First-principles data

NbBiBa₂O₆ (C2/m) (spin polarisation off) was studied in hybrid DFT (HSE06), where its cell volume per atom equals 15.6 A^3/atom.
Within r2SCAN+U, V₃KSi₂O₉ (P6₃/mmc) is found to have a cell volume per atom of 12.7 A^3/atom.
Within r2SCAN+rVV10, BiMgK (P4/nmm) is found to have a cell volume per atom of 33.0 A^3/atom.
SnHgCu₂Se₄ (P-42m) was studied in r2SCAN+rVV10, where its cell volume per atom equals 24.3 A^3/atom. In experiments on SnHgCu2Se4 (I-42m), the volume is 24.25 Å³/atom (diffraction).
NiBaO₃ (Pnma) was studied in DFT (r2SCAN), where its cell volume per atom equals 13.2 A^3/atom. In experiments on NiBaO3 (P63mc), the volume is 13.20 Å³/atom (diffraction).
Within PBE0, HfO₂ (I4/m) is found to have a cell volume per atom of 15.9 A^3/atom. Experimentally, HfO2 (P21/c) has a volume of 11.53 Å³/atom (diffraction).
InTaCl3 (R3) was studied in DFT (r2SCAN), where its cell volume per atom equals 27.2 A^3/atom.
Within DFT (r2SCAN), In₈Zn₂Ag₇Eu₂ (C2/m) is found to have a cell volume per atom of 21.3 A^3/atom.